Simulation summary

pilsenite (Bi4Te3) (R-3m, rhombohedral), point defect Cd_Bi (3-fold site), substituted fraction x = 1/16 by r²SCAN → a 4.462 angstrom, c-axis lattice parameter 43.12 angstrom, doped-site bond distance d_avg, averaged over the 3 nearest neighbours 2.934 angstrom, relative variation of the volume per atom -1.504 %
Yb2SnGe2 (P4/mbm), Al substituting for Ge, 1 in 12 by r²SCAN → a 7.338 angstrom, c-axis lattice parameter 4.301 angstrom, average distance from the dopant atom to the nearest neighboring atom 2.488 angstrom, relative variation of the volume per atom 0.110 %
trigonal BFe6Ga2 (P31m, trigonal), point defect Cd_Ga, substituted fraction x = 1/6 by r²SCAN → a 6.515 angstrom, c-axis lattice parameter 2.911 angstrom, doped-site bond distance d_avg, averaged over the 9 nearest neighbours 2.621 angstrom, relative variation of the volume per atom 2.462 %
monoclinic Ge2Sn (C2/m, monoclinic) by r²SCAN → a 13.97 angstrom, unit-cell parameter b 4.224 angstrom, c-axis lattice parameter 5.994 angstrom, density 5.474 g/cm3, ⟨dNN⟩ 2.521 angstrom, interaxial angle β in the conventional cell 115.2 deg
orthorhombic tungsten trioxide (WO3) (Pbcn, orthorhombic) by r²SCAN → a 7.577 angstrom, unit-cell parameter b 7.708 angstrom, c-axis lattice parameter 7.458 angstrom
monoclinic Pd3Sn4 (C2/m, monoclinic) by GGA-PBEsol → a 7.352 angstrom, unit-cell parameter b 4.255 angstrom, c-axis lattice parameter 9.610 angstrom, density 9.070 g/cm3, ⟨dNN⟩ 2.699 angstrom, mean Pd–neighbor distance (8 nearest neighbors) 2.756 angstrom
orthorhombic AuLi7N2 (Cmmm, orthorhombic) by r²SCAN → a 6.385 angstrom, unit-cell parameter b 10.40 angstrom, c-axis lattice parameter 3.836 angstrom
cubic perovskite BaNbO3 (Pm-3m), Ge substituting for Nb, 25% Ge by r²SCAN → a 4.056 angstrom, doped-site bond distance d_avg, averaged over the 6 nearest neighbours 1.947 angstrom, relative variation of the volume per atom -3.216 %
trigonal Sb2VZr6 (P31m, trigonal), point defect In_Sb, substituted fraction x = 1/6 by r²SCAN → a 7.760 angstrom, c-axis lattice parameter 3.785 angstrom, doped-site bond distance d_avg, averaged over the 9 nearest neighbours 3.039 angstrom, relative variation of the volume per atom 0.334 %
orthorhombic potassium monophosphide (KP) (P212121, orthorhombic), point defect Si_P (6-fold site), substituted fraction x = 1/16 by HSE06 → a 6.041 angstrom, unit-cell parameter b 6.596 angstrom, c-axis lattice parameter 11.42 angstrom, doped-site bond distance d_avg, averaged over the 2 nearest neighbours 2.303 angstrom, relative variation of the volume per atom 0.769 %
tetragonal Co5Ir3 (I4/mmm, tetragonal) by r²SCAN → a 5.270 angstrom, c-axis lattice parameter 7.207 angstrom
trigonal GST-147 by r2SCAN+rVV10 → a 4.269 angstrom, c-axis lattice parameter 24.13 angstrom; vs measured: a = 4.21, c = 23.65 Å (hexagonal)
monoclinic indium niobate (InNbO4) (P2/c, monoclinic) by r²SCAN → a 4.858 angstrom, unit-cell parameter b 5.798 angstrom, c-axis lattice parameter 5.154 angstrom; vs measured: a = 4.836, b = 5.771, c = 5.144 Å (powder X-ray diffraction, on the paper's own axes)
tetragonal Ga3Ti4V (I4/mmm, tetragonal), point defect Sn_Ga (8-fold site), substituted fraction x = 1/12 by r²SCAN → a 4.386 angstrom, c-axis lattice parameter 12.92 angstrom, doped-site bond distance d_avg, averaged over the 8 nearest neighbours 2.779 angstrom, relative variation of the volume per atom 1.311 %
rhombohedral Ni4Ti3 (R-3, rhombohedral), point defect Y_Ti, substituted fraction x = 1/12 by r²SCAN → a 11.29 angstrom, c-axis lattice parameter 5.045 angstrom, doped-site bond distance d_avg, averaged over the 10 nearest neighbours 2.789 angstrom, relative variation of the volume per atom 3.066 %
cubic Ba6PdSr2 (Fm-3m, cubic) by r²SCAN → a 12.84 angstrom, density 3.469 g/cm3, ⟨dNN⟩ 3.454 angstrom, minimum nearest-neighbour distance 3.144 angstrom
Heusler-type trimanganese silicide, point defect Rh_Si, x_Rh = 12.5% by r²SCAN (remark: doubtful: the cells may be in different spin or electronic states, so their differences needn't come from the stated change) → a 5.824 angstrom, doped-site bond distance d_avg, averaged over the 8 nearest neighbours 2.546 angstrom, relative variation of the volume per atom 14.34 %
La4CuO7 (C2/m), Hf substituting for La (8-fold site), 8.33% Hf by r²SCAN → a 13.00 angstrom, unit-cell parameter b 4.084 angstrom, c-axis lattice parameter 9.302 angstrom, relative variation of the volume per atom -0.449 %
rhombohedral CsRhSe2 (R3m, rhombohedral) by r²SCAN → a 3.901 angstrom, c-axis lattice parameter 23.38 angstrom
hexagonal CGa2Mo2 (P63/mmc, hexagonal), substitutional vanadium on the Mo site, x_V = 6.25% by r²SCAN → a 3.036 angstrom, c-axis lattice parameter 17.98 angstrom, doped-site bond distance d_avg, averaged over the 3 nearest neighbours 2.030 angstrom, relative variation of the volume per atom -0.748 %
hexagonal Al2C (P63/mmc, hexagonal) by r²SCAN → a 3.122 angstrom, c-axis lattice parameter 9.328 angstrom
tetragonal Pd8V (I4/mmm, tetragonal) by r²SCAN → a 8.247 angstrom, c-axis lattice parameter 3.864 angstrom
tetragonal Al6Ga2Sr (P4/mmm, tetragonal) by r²SCAN → a 4.139 angstrom, c-axis lattice parameter 9.822 angstrom
tetragonal AuCu3 (I4/mmm, tetragonal), point defect Li_Cu (site 1 of 2), substituted fraction x = 1/24 by r²SCAN → a 3.743 angstrom, c-axis lattice parameter 7.455 angstrom, doped-site bond distance d_avg, averaged over the 12 nearest neighbours 2.654 angstrom, relative variation of the volume per atom 0.140 %
cubic FRb3Te (Pm-3m, cubic) by r²SCAN → a 5.523 angstrom
BaPRuZn, film, in (100) orientation,, approximately 8 Å thick, indexed in the unit cell of the ordered structure by GGA-PBEsol → a 3.966 angstrom, unit-cell parameter b 11.73 angstrom, ⟨dNN⟩ 2.552 angstrom, separation of the outermost nuclei along the surface normal 6.405 angstrom
ZnAl2GeN4 (I-42m), Ag substituting for Zn, 1 in 5 by r²SCAN → a 4.506 angstrom, c-axis lattice parameter 8.672 angstrom, doped-site bond distance d_avg, averaged over the 4 nearest neighbours 2.190 angstrom, relative variation of the volume per atom 1.361 %
Sc5GaN6 (Pmmm), C substituting for N (site 2 of 4), 1 in 24 by r²SCAN → a 3.158 angstrom, unit-cell parameter b 4.496 angstrom, c-axis lattice parameter 9.420 angstrom, doped-site bond distance d_avg, averaged over the 6 nearest neighbours 2.232 angstrom, relative variation of the volume per atom 0.602 %
Ba2PtGa (R3m) by r²SCAN → a 4.517 angstrom, c-axis lattice parameter 26.55 angstrom, density 5.729 g/cm3, ⟨dNN⟩ 2.983 angstrom, minimum nearest-neighbour distance 2.608 angstrom
perovskite O3TiY, point defect Mg_Y, substituted fraction x = 1/8 by r²SCAN → a 5.621 angstrom, unit-cell parameter b 7.609 angstrom, c-axis lattice parameter 5.299 angstrom, doped-site bond distance d_avg, averaged over the 8 nearest neighbours 2.463 angstrom, relative variation of the volume per atom -1.483 %
monoclinic AuCsH3N (C2/c, monoclinic) by GGA-PBEsol → a 7.724 angstrom, unit-cell parameter b 6.791 angstrom, c-axis lattice parameter 16.04 angstrom
Y2FeNiGe4 (Amm2) by r²SCAN → a 4.126 angstrom, unit-cell parameter b 4.145 angstrom, c-axis lattice parameter 16.56 angstrom, density 6.834 g/cm3, ⟨dNN⟩ 2.489 angstrom, minimum nearest-neighbour distance 2.246 angstrom